DFT results

TASK run on trigonal BaCa₂P₂ (P3̄m1) finished: computed energy band gap = 2.6 eV
strained cells' levels (r2SCAN, without spin-orbit coupling) run on CuPt-ordered AlAs₂Ga (R3m) finished: valence-band deformation potential = 2.8 eV
phonons at Γ and the response to a field (r2SCAN) run on monoclinic AlN₃SiSr (Cc), temperature: 600, bands: hse06, carriers: holes, doping: 19 finished: static dielectric constant εs (AMSET input) = 11.9, effective polar phonon energy = 64 meV
DFT (r2SCAN) run on orthorhombic CCaRu₂Si (Cmcm) finished: density ρ = 6.21 g/cc, energy relative to the most stable decomposition products = 4 meV/atom, cohesive energy per atom = 5.85 eV per atom, Fermi-level density of states = 0.66 per eV per atom
hybrid DFT (HSE06) run on monoclinic KP₂S₆Sb (P2₁) finished: computed direct band gap = 3.17 eV, computed fundamental gap including spin–orbit effects = 3.09 eV [observed: band gap = 2.9 eV (powder, 295 K, UV-vis diffuse reflectance)]
DFT (r2SCAN) run on B2 RhY (Pm3̄m) finished: shear modulus of elasticity = 36 GPa, modulus of elasticity = 99 GPa
Boltzmann equation in r2SCAN run on La(CN2)Cl (P21/m) finished: off-diagonal share of the lattice thermal conductivity at 300 K from r2SCAN Boltzmann transport = 5.34 %, highest-to-lowest directional ratio of lattice thermal conductivity κl at 300 K obtained by solving the BTE with r2SCAN force constants = 1.54, minimum principal component of κph(300 K) from the BTE at the r²SCAN level = 2.75 W/(m·K), average phonon broadening relative to mode frequency at 300 K from the BTE with the r2SCAN functional = 1.97 %, average lattice thermal conductivity at 300 K from the Boltzmann transport equation with r2SCAN = 3.67 W/(m·K)
DFT (r2SCAN) run on (001) orthorhombic Co₂Gd₂Zn surface (Immm) finished: surface energy σ = 1.0 J/m²
r2SCAN+rVV10 run on orthorhombic CuInS₅Zn₃ (C222₁) finished: bulk modulus B = 80 GPa
DFT (r2SCAN) run on (210) cubic MoTa₂Ti surface (F4̄3m) finished: work function Φ = 4.0 eV
r2SCAN+rVV10 run on BiIn3Te2 (P-3m1), (10-12) surface (remark: perhaps lowered by a distortion) finished: surface energy σ = 0.6 J/m²
an optimally tuned hybrid (PBE-based, with a spin-orbit correction) run on trigonal CGa₃N₃Si (P3m1) finished: computed Eg^dir − Eg (optimally tuned hybrid) = 0.00 eV
DD-RSH-CAM with spin-orbit coupling run on triclinic NbO₇Sb₃ (P1̄) finished: computed energy band gap = 4.8 eV
DFT (r2SCAN) run on chalcopyrite CdGeP2 (I-42d) finished: enthalpy of formation = -0.2 eV per atom [observed: formation enthalpy = -97.2 kJ/mol, or -0.252 eV/atom]
hybrid DFT (HSE06) run on monoclinic Gd₃NOSe₂ (C2/m) finished: computed direct band gap = 2.77 eV
r2SCAN+rVV10 run on hexagonal GaInS₃ (P6₁) finished: vertical energy gap from the conduction band edge to the next band up = 0.42 eV, closest approach in energy of the top valence band to the next lower band around the VBM = 0.00 eV, lowest hole effective mass in any crystal direction = 1.76 m0, hole effective mass in the heaviest direction = 4.56 m0, magnitude of the exchange splitting of the valence band edge = 0.00 eV, energy separation to the next band at the valence band maximum = 0.04 eV